Computed values

## h-BN
HSE06 hybrid DFT results
computed minimum direct band gap: 5.92 eV
measured: BN (hexagonal (layered), P63/mmc): smallest direct gap 6.42 eV (film, 300 K, photocurrent excitation spectroscopy)

## rhombohedral Mn2CrOsO6 (space group R3, No. 146)
r²SCAN+U results
computed minimum direct band gap: 1.42 eV

## monoclinic LiBaPb2MgF9 (space group Cm, No. 8)
HSE06 hybrid DFT results
computed minimum direct band gap: 6.12 eV
crystallographic density D_x: 6.42 g/cc
energy relative to competing phases: 22 meV/atom

## Cs5S2Cl (space group I4/mcm)
HSE06 hybrid DFT results
computed minimum direct band gap: 3.15 eV

## orthorhombic VO2 (space group Pca21, No. 29)
HSE06 hybrid DFT results
computed minimum direct band gap: 2.26 eV
crystallographic density D_x: 4.74 g/cc
measured: VO2 (P21/c): density 4.65 g/cm³ (specific gravity)

## tetragonal K2PtBr4 (space group P4/mmm, No. 123)
HSE06 hybrid DFT results
computed minimum direct band gap: 2.76 eV

## orthorhombic K2NaInP2 (space group Ibam, No. 72)
HSE06 hybrid DFT results
computed minimum direct band gap: 1.81 eV
crystallographic density D_x: 2.80 g/cc
energy relative to competing phases: -59 meV/atom
measured: K2NaInP2 (phase not stated): density 2.813 g/cm³ (orthorhombic, X-ray density)

## bismoclite (BiOCl)
HSE06 hybrid DFT results
computed minimum direct band gap: 4.28 eV
crystallographic density D_x: 7.26 g/cc
energy relative to competing phases: -71 meV/atom
measured: smallest direct gap 3.5 eV (298 K, optical absorption), density 7.72 g/cm³ (bismoclite)